Simulation summary

LDA gives AgPd$_{2}$Sn (F-43m) a volume of 16 Å³/atom. PBE+D3(BJ) gives As2Te3 (C2/m) (+0.8% uniaxial strain along [100]) a volume of 28 Å³/atom. In experiments on unstrained As2Te3 (C2/m), the volume is 28.25 Å³/atom (diffraction). PET-OMAD-S (machine-learned potential) gives TaTi$_{3}$Si$_{4}$ (Pmmm) a volume of 15 Å³/atom. MACE-MPA-0 (machine-learned potential) predicts that ScInN$_{2}$ (R-3m) ((10-10) in-plane biaxial strain of -2%) has a volume of 12 Å³/atom. AM05 gives Hg$_{4}$SSe$_{3}$ (P3m1) a volume of 29 Å³/atom. non-SCC DFTB (tight binding) gives α-quartz SiO2 (P3221) (+1% biaxial strain in the (0001) plane) a volume of 13 Å³/atom. As measured, unstrained SiO2 (P3221) has a volume of 12.56 Å³/atom (298 K, diffraction). PBE+U predicts that thortveitite-type Mn$_{2}$V$_{2}$O$_{7}$ ((100) in-plane biaxial strain of +3%) has a volume of 14 Å³/atom. Experimentally, unstrained Mn2V2O7 (C2/m) has a volume of 12.85 Å³/atom (diffraction). GGA-PBE gives SiC (R-3m) a volume of 11 Å³/atom. Experiment gives SiC (24-layer polytype, R3m) a volume of 10.37 Å³/atom (diffraction).